PBEsol gives tetragonal InAgPt2 (space group P4/mmm, No. 123) a C13 of 161.9 GPa, a C33 of 242.6 GPa, a C44 of 82.07 GPa, an isotropically averaged Drude plasma energy of 4.379 eV, a ħω_p,ab of 3.907 eV and an unscreened plasma frequency along c of 5.196 eV.
PBEsol predicts that trigonal Al6PAs5 (space group P3m1, No. 156) has a C13 of 39.29 GPa, a C33 of 145.1 GPa, a C44 of 35.68 GPa, a Hill-averaged Poisson ratio of 0.270, an empirical-model Hv of 6.117 GPa and a longitudinal acoustic velocity (polycrystalline average) of 6.070 km/s.
PBEsol predicts that tetragonal NbGaO4 (space group I-4m2, No. 119) has a C13 of 142.5 GPa, a C33 of 187.7 GPa, a C44 of 34.30 GPa, a Hill-averaged Poisson ratio of 0.377, a longitudinal acoustic velocity (polycrystalline average) of 6.874 km/s and a transverse acoustic velocity v_T in polycrystalline form of 3.051 km/s.
PBEsol predicts that RuCoAl2 (space group P4/mmm) has a C13 of 144.0 GPa, a C33 of 341.6 GPa, a C44 of 134.0 GPa, a Hill-averaged Poisson ratio of 0.258, a longitudinal acoustic velocity (polycrystalline average) of 7.065 km/s and a transverse acoustic velocity v_T in polycrystalline form of 4.037 km/s.
PBEsol gives LiBSiSe4 (space group I-4) a C13 of 34.36 GPa, a C33 of 52.37 GPa, a C44 of 29.49 GPa, a Hill-averaged Poisson ratio of 0.287, a longitudinal acoustic velocity (polycrystalline average) of 3.987 km/s and a transverse acoustic velocity v_T in polycrystalline form of 2.178 km/s.
r2SCAN+rVV10 predicts that AlB2-type NbB2 has a C13 of 196.9 GPa, a C33 of 444.0 GPa, a C44 of 214.9 GPa, a Hill-averaged Poisson ratio of 0.222, a longitudinal acoustic velocity (polycrystalline average) of 9.162 km/s and a transverse acoustic velocity v_T in polycrystalline form of 5.475 km/s.
PBE+D3(BJ) predicts that trigonal Ga4TeSe2S (space group P3m1, No. 156) has a C13 of 10.54 GPa, a C33 of 37.32 GPa and a C44 of 9.04 GPa.
PBEsol predicts that rhombohedral AlZnPS (space group R3m, No. 160) has a C13 of 45.82 GPa, a C33 of 155.2 GPa and a C44 of 35.41 GPa.
LDA predicts that rhombohedral Al2AsSb (space group R3m, No. 160) has a C13 of 32.60 GPa, a C33 of 127.8 GPa and a C44 of 32.24 GPa.
PBEsol predicts that Al2PAs (space group R3m) has a C13 of 42.17 GPa, a C33 of 153.4 GPa and a C44 of 37.41 GPa.
r2SCAN gives TaNbC2 (space group P4/mmm) a C13 of 137.6 GPa, a C33 of 704.1 GPa and a C44 of 185.5 GPa.
PBE+D3(BJ) gives tetragonal TlSbO2 (space group P4mm, No. 99) a C13 of 17.78 GPa, a C33 of 31.31 GPa, a C44 of 22.83 GPa and a Hill-averaged Poisson ratio of 0.238.
PBEsol predicts that CsPbCl2Br (space group P4/mmm) has a C13 of 6.99 GPa, a C33 of 54.13 GPa, a C44 of 4.00 GPa, a Hill-averaged Poisson ratio of 0.324, a longitudinal acoustic velocity (polycrystalline average) of 2.894 km/s and a transverse acoustic velocity v_T in polycrystalline form of 1.478 km/s.
PBE predicts that trigonal AlYIn2N4 (space group P3m1, No. 156) has a C13 of 88.99 GPa, a C33 of 212.4 GPa and a C44 of 31.56 GPa.
rVV10 predicts that W3MoSe8 (space group P-6m2) (on the lattice of W3MoS8) has a C13 of 53.48 GPa, a C33 of 168.7 GPa, a C44 of 43.18 GPa and a Hill-averaged Poisson ratio of 0.253.
PBEsol gives AlGa3SbP3 (space group R3m) a C13 of 36.61 GPa, a C33 of 146.7 GPa, a C44 of 38.71 GPa, a Hill-averaged Poisson ratio of 0.254, an empirical-model Hv of 6.594 GPa and a longitudinal acoustic velocity (polycrystalline average) of 5.598 km/s.
Measurements on CdSe (P63mc) find a C13 of 39.3 GPa (hexagonal, single crystal, constant electric field), a C33 of 83.6 GPa (single crystal, 298 K), a C44 of 13.15 GPa (single crystal, 300 K), a Poisson's ratio of 0.38 (polycrystal, 295 K, from pulse-echo speeds of sound), a longitudinal speed of sound of 3.86 km/s (300 K) and a transverse speed of sound of 1540 m/s (hexagonal, class 6mm, piezoelectrically stiffened shear mode v4D). PBE+D3 predicts that wurtzite CdSe (space group P63mc, No. 186) has a C13 of 36.50 GPa, a C33 of 77.42 GPa, a C44 of 11.28 GPa, a Hill-averaged Poisson ratio of 0.379, a longitudinal acoustic velocity (polycrystalline average) of 3.476 km/s and a transverse acoustic velocity v_T in polycrystalline form of 1.535 km/s.
PBEsol predicts that hexagonal AlGaIn2O6 (space group P-6m2, No. 187) has a C13 of 136.0 GPa, a C33 of 298.2 GPa, a C44 of 101.9 GPa, a Hill-averaged Poisson ratio of 0.310, a longitudinal acoustic velocity (polycrystalline average) of 6.971 km/s and a transverse acoustic velocity v_T in polycrystalline form of 3.656 km/s.
PBE gives CaZnO2 (space group P-4m2) a C13 of 88.38 GPa, a C33 of 89.81 GPa, a C44 of 36.32 GPa, a Hill-averaged Poisson ratio of 0.374, a longitudinal acoustic velocity (polycrystalline average) of 5.831 km/s and a transverse acoustic velocity v_T in polycrystalline form of 2.618 km/s.
PBEsol predicts that TaRuCoAl (space group P4mm) has a C13 of 148.7 GPa, a C33 of 394.0 GPa, a C44 of 88.49 GPa, an isotropically averaged Drude plasma energy of 3.673 eV, a ħω_p,ab of 4.289 eV and a bulk resistivity × MFP, directional mean of 13.68 10⁻¹⁶ Ω m².
LDA predicts that tetragonal HfH2 has a C13 of 137.4 GPa, a C33 of 189.0 GPa, a C44 of 44.01 GPa, a Hill-averaged Poisson ratio of 0.398, a longitudinal acoustic velocity (polycrystalline average) of 4.223 km/s and a transverse acoustic velocity v_T in polycrystalline form of 1.737 km/s.
LDA gives hexagonal MoSeTe (space group P-6m2, No. 187) a C13 of 14.85 GPa, a C33 of 56.42 GPa, a C44 of 24.53 GPa and a Hill-averaged Poisson ratio of 0.192.
PBEsol predicts that tetragonal HgZnS2 (space group P-4m2, No. 115) has a C13 of 62.05 GPa, a C33 of 91.85 GPa, a C44 of 32.36 GPa, a Hill-averaged Poisson ratio of 0.353, a longitudinal acoustic velocity (polycrystalline average) of 4.026 km/s and a transverse acoustic velocity v_T in polycrystalline form of 1.918 km/s.
In experiments on Al (Fm-3m), the transverse speed of sound is 3.04 km/s (polycrystal, 295 K). In experiments on Al (fcc, Fm-3m), the Poisson's ratio is 0.33. In experiments on Al (phase not stated), the longitudinal speed of sound is 6.42 km/s (bulk (plate) velocity). PBEsol gives hexagonal close-packed Al a C13 of 55.99 GPa, a C33 of 118.5 GPa, a C44 of 13.39 GPa, a Hill-averaged Poisson ratio of 0.371, a longitudinal acoustic velocity (polycrystalline average) of 6.301 km/s and a transverse acoustic velocity v_T in polycrystalline form of 2.849 km/s.